Calculated properties

According to r2SCAN+rVV10, Ag2MgSiTe4 in I-42m, No. 121 has a shallow-donor binding energy in the hydrogenic effective-mass approximation of 21.8 meV, an effective donor Bohr radius a_D of 33.5 Å and a static dielectric constant for point-charge screening of 9.8.
According to r²SCAN, Ni4Cu7Zn in P63, No. 173 has a mass density of 9.23 g/cm3, a formation energy ΔE_cp relative to the most competing phases of 28 meV/atom, a cohesive energy of 3.96 eV per atom and a D(E_F) of 0.50 per eV per atom.
According to r²SCAN, KCuS in Pnma, No. 62 has a bulk modulus of 19 GPa.
At the r²SCAN level, Pt17Ge9(110) in Cm, No. 8 (remark: perhaps lowered by a distortion) shows a surface energy of 1.16 J/m^2.
According to r2SCAN+rVV10, RbNa2Bi3Te3S3 in C2/m, No. 12 has a magnetization M of 0.00 μB/atom.
At the r²SCAN level, YZrAl in I4/mmm, No. 139 shows a bulk modulus of 70 GPa.
According to r²SCAN, the (210) surface of Hf2TaOs in Fm-3m has a surface energy of 2.10 J/m^2.
At the HSE06 level, WSeS in Cm, No. 8 shows a calculated direct gap E_g^dir of 2.11 eV and a calculated SOC-corrected band gap of 1.60 eV. As measured, WSeS (P3m1) has an optical gap of 1.89 eV (film, 1 layer, 4 K, reflectance contrast and photoluminescence). As measured, WSeS (alloy, P63/mmc) has an optical gap of 1.77 eV (1 layer, micro-photoluminescence peak).
At the r²SCAN level, ordered Hf0.5Ti0.5N in P63/mmc, No. 194 shows an elastic shear modulus of 180 GPa and an E-modulus of 443 GPa.
According to HSE06, as a correction to r2SCAN+rVV10, the (100) surface of In(SeO4)(OH) in P21/c has a HSE06 ionization potential of 9.32 eV and an electron affinity χ of the lowest-energy surface calculated with HSE06 of 4.77 eV.
At the r²SCAN level, the (001) surface of Ge12Sb in C2/m shows an adsorption energy of the undissociated H2O molecule with the r²SCAN meta-GGA of -0.68 eV.
At the r²SCAN level, Ba3CrN3 in P63/m shows a bulk modulus of 34 GPa.
According to r2SCAN+rVV10, TiNb12Se25 in R3m, No. 160 (remark: the magnetic order is undecided) has a maximum magnetic moment on an individual atom of 0.53 Bohr magnetons, a magnetization of 0.05 T, an abs((N_↑ − N_↓)/(N_↑ + N_↓)) at E_F of 16 % and an energy gain of the FM state over the most stable alternative spin configuration of -2 meV per magnetic atom.
At the r²SCAN level, a neutral missing Bi atom (VBi) in Bi2HgO2SeS in Pmm2, No. 25 (remark: unsure) shows a change in total cell magnetization due to one vacancy of 0.00 Bohr magnetons.
According to r²SCAN, Sc6Hf2C7 in Fm-3m, No. 225 has an elastic shear modulus of 106 GPa and an E-modulus of 259 GPa.
According to r²SCAN, Nb3Pd7Te2 in Immm, No. 71 has a formation energy from the elements of -0.40 eV per atom.
At the r²SCAN level, LiCrHfS4 in Imma, No. 74 shows a maximum magnetic moment on an individual atom of 2.78 Bohr magnetons, a magnetization of 0.00 T and an energy gain of the FM state over the most stable alternative spin configuration of -9 meV per magnetic atom.
According to r2SCAN+rVV10, CsTi3Sb4Te in P6/mmm, No. 191 has an elastic shear modulus of 18 GPa and an E-modulus of 45 GPa.
According to r²SCAN, Ti2Ta3Re3N12 in P-62m, No. 189 (remark: the magnetic order is undecided) has a magnetization M of 0.06 μB/atom.
According to r2SCAN+U+rVV10, garnet Tm3Fe5O12 has a mass density of 7.08 g/cm3 and a formation energy ΔE_cp relative to the most competing phases of 17 meV/atom. Experiment gives it a density of 6.94 g/cm³ (garnet, X-ray density).
At the r2SCAN+rVV10 level, CaMg2Zn12GeF32(121) in C2, No. 5 shows a surface energy of 0.71 J/m^2.
According to r2SCAN+rVV10, AgCdBeAlS4(102) in I-4, No. 82 has a surface energy of 0.72 J/m^2.
According to r²SCAN, NdBi11SbOSe7(001) in Cm, No. 8 (remark: on the Se side of (001), O next to Nd, H to O) has a final-state energy for H2O dissociation onto adjacent sites (r2SCAN) of -0.79 eV.
According to r²SCAN, Na2SiS3 in Cmc21, No. 36 has a formation energy from the elements of -1.16 eV per atom.